Calculated properties

Within HSEsol, beta-Ga2O3 in C2/m is found to have a calculated direct gap Eg,dir of 3.697 eV. In the lab, Ga2O3 (C2/m) shows a smallest direct gap of 4.9 eV (β, ARPES).
Mo2W2S7Se in #156 (under 1.5 GPa pressure) was studied in HSE06@PBE, where its calculated direct gap Eg,dir equals 1.730 eV.
cubic perovskite lead metastannate in #221 was studied in WC, where its calculated direct gap Eg,dir equals 1.961 eV. Experiment gives PbSnO3 (Fd-3m) a band gap of 2.8 eV (powder, UV-vis diffuse reflectance).
zabuyelite (dilithium carbonate) ((100) in-plane biaxial strain of -2.25%, no out-of-plane cell relaxation) was studied in GLLB-SC, where its calculated direct gap Eg,dir equals 8.738 eV. Experiment gives unstrained Li2CO3 (C2/c) an optical gap of 7.5 eV (roughly, between 7.1 and 7.6 eV by the onset's assumed shape, at 295 K, by reflection electron energy loss spectroscopy).
2H-SiGe was studied in GW (G0W0 from PBE), where its calculated direct gap Eg,dir equals 0.797 eV.
Within PBE, ZrHfSc4O10 in #38 is found to have a calculated direct gap Eg,dir of 4.614 eV.
Within HSE06@PBE, Mo2S3Se in #164 ((0001)-plane biaxial strain: +1%) is found to have a calculated direct gap Eg,dir of 2.076 eV.
Within PBE0, CsCl-type TlBr in Pm-3m is found to have a calculated direct gap Eg,dir of 3.295 eV. As measured, it has a smallest direct gap of 3.05 eV (optical).